Crystal; Space group; Case; Functional; Remark; Result; lab value
Ti4CN; P2_1/c; (111) slab; r2SCAN meta-GGA; -; surface energy 2.79 J/m²; -
ThGeSe; I4/mmm; -; isotropic Eliashberg theory in PBEsol; -; superconducting temperature by isotropic Eliashberg theory 0.4 K; -
CaLaNi; Cmcm; -; r2SCAN meta-GGA; -; "density 4.47 g/cm³; energy above competing phases 1 meV/atom; cohesive energy 3.73 eV/atom; states at Fermi level 0.86 per eV per atom"; -
MgCd2S3; Cmc2_1; -; a thermal average over PBEsol's bands (fitted to HSE06's); -; electrons' conductivity mass on HSE06's bands 0.233 mₑ; -
rock-salt rubidium bromide; Fm-3m; -; perturbation theory (r²SCAN); -; electronic permittivity, as AMSET was given it 2.4; -
La3SmCr4O12; Pm; -; r²SCAN+U, with HSE06's ε∞; -; "largest coupling of a longitudinal thickness vibration 0.1 %; largest longitudinal piezoelectric voltage coefficient 5.9 mV m/N; largest harvesting figure e31,f²/ε 0.1 GPa; largest coupling of a shear thickness vibration 0.1 %"; -
Sc2GeAs; P4/mmm; -; r2SCAN meta-GGA; -; formation energy -1.09 eV per atom; -
Ta5W; C2/m; (001) surface; r²SCAN+rVV10; -; surface energy 3.17 J/m²; -
mercury tungstate (HgWO4); C2/c; -; r²SCANh; without LO-TO splitting; highest zone-center phonon 960 cm⁻¹; highest zone-centre phonon = 924 cm⁻¹ (powder, Raman scattering at ambient pressure)
Mg3MoO6; R-3; temperature: 300; r2SCAN meta-GGA; -; "lattice thermal conductivity in its best direction at 300 K by the Boltzmann equation in r2SCAN 3.34 W/(m K); mean lattice thermal conductivity with one isotope of each element at 300 K by the Boltzmann equation in r2SCAN 3.26 W/(m K); share of the heat-carrying phonons' scattering that is by four-phonon collisions at 300 K by the Boltzmann equation in r2SCAN 9.8 %; free path beyond which half of the heat is carried at 300 K by the Boltzmann equation in r2SCAN 20.3 nm; lattice thermal conductivity along a at 300 K by the Boltzmann equation in r2SCAN 3.34 W/(m K); lattice thermal conductivity along b at 300 K by the Boltzmann equation in r2SCAN 3.34 W/(m K)"; -
YAlCO; R-3m; -; HSE06 hybrid DFT; -; "theoretical least direct gap 2.12 eV; theoretical band gap with spin-orbit coupling 1.42 eV"; -
LuCuW2O8; P2/c; -; the Bethe-Salpeter equation (on r²SCAN's bands); -; "binding energy of the lowest singlet exciton by the Bethe-Salpeter equation 0.424 eV; height of the lowest singlet exciton above the lowest triplet 112.8 meV; best-polarised oscillator strength of the first bright exciton 1.94 per nm³; total oscillator strength of the first bright exciton 0.65 per nm³; separation of the lowest singlet from the first that isn't dark 54 meV; height of the first bright exciton above the lowest singlet 54 meV"; -